Simulation summary

Compound  Symmetry  Case  Method  Cell volume per atom [Å³ per atom]  measured
Mn₄CoIr₃  I4/mmm  -  r2SCAN  13  -
La2Co2Sn  R-3m  -  PBEsol  28  -
MgCd₂Zn₃S₆  P3m1  ε_biax = -1% in the (112̄0) plane  r2SCAN  22  -
ScGaH₄F₂  I4/mmm  -  r2SCAN  13  -
Cs₂TaOBr₅  I4mm  pressurized to 1.5 GPa  PET-MAD-S 1.6 (machine-learned potential)  31  -
Nb2Co3  I4/mmm  -  PBEsol  13  -
LiAg₂TaSe₄  I4̄  -  HSE06  26  -
Nb₂O₅  Pnma  -  PBEsol  14  Nb2O5 (C2/c): volume = 11.91 Å³/atom (diffraction)
RbTaBr6  R-3m  -  PET-MAD-S 1.6 (machine-learned potential)  34  -
Pb2Zn3SeTe4  Immm  -  SevenNet-0 (machine-learned potential)  28  -
NbAg₃  Fm3̄m  -  MACE-MPA-0 (machine-learned potential)  18  -
Ta6S  P-1  -  HISS  17  volume = 17.26 Å³/atom (diffraction)
beta-Nb₂C  -  -2% [112̄0] uniaxial strain  r2SCAN  14  -
CaRh3Ga2  P6/mmm  -  LDA  16  -
Zr₃O  R32  -  MACE-MPA-0 (machine-learned potential)  18  Zr3O (R-3c): volume = 17.83 Å³/atom (diffraction)
LuCuO2  R-3m  -  HSE06  15  -
Y₃CoGaS₇  P6₃  ferromagnetically ordered  r2SCAN  20  -
rutile-type ZrO₂  -  -  rigid-ion Morse (force field)  13  ZrO2 (P21/c): volume = 11.88 Å³/atom (diffraction)
CdHfF6  R-3  -  PET-OMat-S (machine-learned potential)  19  -
ZrTi2PdSi4  Pm  +1.6% biaxial strain in the (010) plane  PBEsol  15  -
SrPtSn  P213  -  MACE-MPA-0 (machine-learned potential)  29  SrPtSn (Pnma): volume = 23.97 Å³/atom (diffraction)
Hf₂Mn₃Ir  R3̄m  uud spin arrangement  PBEsol  14  -
KZnCl₃  Pm3̄m  -  PBEsol  23  -
ScNbMnFe  P4₂/mmc  ε_biax = +1.5% in the (001) plane  AM05  14  -
Al₃MoRu₂  P4/mmm  -  PBEsol  14  -
TiPtAl₂  P4/mmm  -  r2SCAN  15  -
LiSr₂AuO₄  P4/mmm  ε_biax = -1% in the (001) plane  PBEsol  13  -
C₆H₁₈BGaO  P2₁/c  pressurized to 2 GPa  r2SCAN+D3(BJ)-ATM  7  C6H18BGaO (P21/c) at ambient pressure: volume = 9.26 Å³/atom (190 K, diffraction)
Al₃PAs₂  I4̄m2  -  HSE06  22  -
YTiH₆  Fm3̄m  -  PBEsol  15  -
Fe6Co  R-3m  at 1.5 GPa  MACE-MPA-0 (machine-learned potential)  12  -
C28H22O2S4  P21/c  at 2 GPa  r2SCAN+D3(BJ)  9  C28H22O2S4 (P21/c) at ambient pressure: volume = 10.96 Å³/atom (173 K, diffraction)